Simulation summary

Compound	Space group	Case	Method	Remark	Result	lab value
BeGeN2	I-42d	-	DFT-LDA	-	elastic stiffness c33 354.9 GPa; elastic stiffness c44 200.0 GPa; Hill-averaged Poisson ratio 0.219; speed of sound (longitudinal, polycrystalline) 9.072 km s⁻¹; transverse acoustic velocity vT in polycrystalline form 5.444 km s⁻¹; Debye characteristic temperature from elastic data 858.0 K	-
ZrTiVS6	Cm	-	rVV10	-	heat of formation -1.33 eV atom⁻¹	-
CsZnSbBrCl5	P1	-	DFT (PBEsol)	-	heat of formation -1.24 eV atom⁻¹	-
Rb2SeCl4Br2	I4/mmm	-	BLYP	-	heat of formation -1.09 eV atom⁻¹	-
SrMgAg2Ga2	P-3m1	-	r2SCAN meta-GGA	-	basal-plane ρe-ph at 300 K 11.10 μΩ cm; ρc (phonon-limited, 300 K) 84.95 μΩ cm; EPC constant λ 0.427; 300 K electron mean free path 9.597 nm	-
Hf3SSe4Te	P3m1	under uniaxial strain of +1% in the [11-20] direction	LDA+SOC	-	density of electronic states g(E) within roughly 0.2 eV on either side of the Fermi level 0.189 states/eV per atom	-
ordered Sr0.5Ca0.5O	I41/amd	-	DFT (PBEsol)	-	static dielectric constant κ 23.7	-
Ca2ThS4	Cmmm	-4.5% axial strain along [001] at fixed cross-section	HSE06 hybrid DFT	-	theoretical energy gap 3.19 eV	-
Li2MgGeTe4	I-4	+1% biaxial strain in the (001) plane	HSE06 hybrid DFT	-	theoretical Eg (direct) 2.145 eV	-
As2Se3	C2/m	under uniaxial strain of -1% in the [010] direction	MACE-MPA-0+D3(BJ) (machine-learned potential)	-	mean atomic volume 24.3 Å3/atom	unstrained As2Se3 (C2/m): volume 23.13 Å³/atom (diffraction)
Li2YAlSeS3	Pm	-	r2SCAN meta-GGA	-	theoretical Eg (direct) 2.269 eV	-
Ba2CaLaSb2	P-4m2	lattice fixed to that of Ba2CaScSb2	HISS	doubtful: the average over energy may be far from the value at the Fermi level itself, and can even change the other way	density of electronic states g(E) within roughly 0.2 eV on either side of the Fermi level 1.136 states/eV per atom	-
Mn2CrSn	F-43m	-	r2SCAN meta-GGA	-	density 6.843 g/cc; mean distance to the closest neighbouring atom 2.807 Å; a-axis length 6.482 Å; average Cr-site bond length (8 nearest neighbors) 2.807 Å	-
MgZnPtO4	Imma	-	r2SCAN meta-GGA	-	orientationally averaged electronic relative permittivity εr,∞ 4.882; mean long-wavelength refractive index 2.209	-
AsSeCl	R3m	-	PET-OMAD-S+D3(BJ) (machine-learned potential)	without LO-TO splitting	highest phonon wavenumber at q = 0 (without LO–TO splitting) 287 cm-1	-
ScIn2AlN4	Pmm2	-	r2SCAN+D3(BJ)-ATM	-	orientationally averaged effective hole mass (harmonic average) 0.533 m0	-
HfZrPt2Ga4	Amm2	under 12 GPa pressure	DFT-LDA	-	theoretical energy gap 0.00 eV	-
Ba2In2O5	P4/mmm	-	DFT (PBEsol)	doubtful: the gap is so narrow that the bands may be inverted	conduction-band effective mass 0.16 m0	-
TiNbCu2	P4/mmm	-	r2SCAN meta-GGA	-	bulk resistivity × MFP, basal plane 5.403 10⁻¹⁶ Ω m²; product of resistivity and electron mean free path along the c direction 11.80 10⁻¹⁶ Ω m²	-
In2AlNSb2	P3m1	under 4 GPa pressure	DFT (PBEsol)	-	density of electronic states g(E) within roughly 0.2 eV on either side of the Fermi level 0.226 states/eV per atom; directionally averaged bare plasma frequency 2.440 eV; free-carrier plasma energy in the ab plane 2.720 eV; Drude ħω_p (c-axis component) 1.752 eV; orientationally averaged ρλ figure of merit 50.32 10⁻¹⁶ Ω m²; bulk resistivity × MFP, basal plane 42.02 10⁻¹⁶ Ω m²	-
WGe2	I4/mmm	under uniaxial strain of +0.5% in the [110] direction	r2SCAN meta-GGA	-	strain averaged over the two transverse directions -0.070 %	-
ordered InP0.75Sb0.25	Pmm2	-	HSE06 hybrid DFT	doubtful	orientationally averaged effective hole mass (harmonic average) 0.135 m0	-
CdZn3S2Se2	Amm2	lattice fixed to that of MgZn3S2Se2	DD-RSH-CAM	-	theoretical energy gap 2.88 eV	-
CaSnSe3	Pnma	-	DD-PBE0	-	theoretical Eg (direct) 0.728 eV	-
La3AuGa2	P4/mmm	-	PET-OMat-S (machine-learned potential)	-	bulk elastic modulus 54 GPa	-
Sr2Mg2Pd2Sn3Ge	C2	-	r2SCAN meta-GGA	-	theoretical energy gap 0.00 eV	-
Sc6Pt4AlGa	C2/m	-	DFT (PBEsol)	-	bulk elastic modulus 118 GPa	-
CsRbLi2Br4	Amm2	-	DFT (PBEsol)	doubtful	orientationally averaged effective hole mass (harmonic average) 1.147 m0	-
HfPtPdCu	I-4m2	-	AM05	-	density of electronic states g(E) within roughly 0.2 eV on either side of the Fermi level 0.358 states/eV per atom; average Fermi velocity 5.587 10⁵ m/s	-
Cd5HgSe6	P31m	-	r2SCAN+D3(BJ)-ATM	-	mean atomic volume 28.6 Å3/atom	-
Hg4CdSe2Te3	Imm2	+1% biaxial strain in the (010) plane, other dimensions held	DFT (PBEsol)	without LO-TO splitting	highest phonon wavenumber at q = 0 (without LO–TO splitting) 163 cm-1	-
P2Se5	Fdd2	lattice fixed to that of As2Se5	HSE06 hybrid DFT	-	theoretical energy gap 2.91 eV	-